Computed values

compound; space group; case; method; average volume per atom [Å³/atom]; lab value
monoclinic CsCr3O8; #12; -; r2SCAN; 16.6; CsCr3O8 (Pnma): volume 15.12 Å³/atom (diffraction)
orthorhombic KCu2MnO6; #63; -; r2SCAN+U; 13.8; -
rhombohedral CrRu3Si3Te; #146; no spin; r2SCAN; 14.2; -
orthorhombic ReO3Cl; #31; -; r2SCAN+rVV10; 18.7; -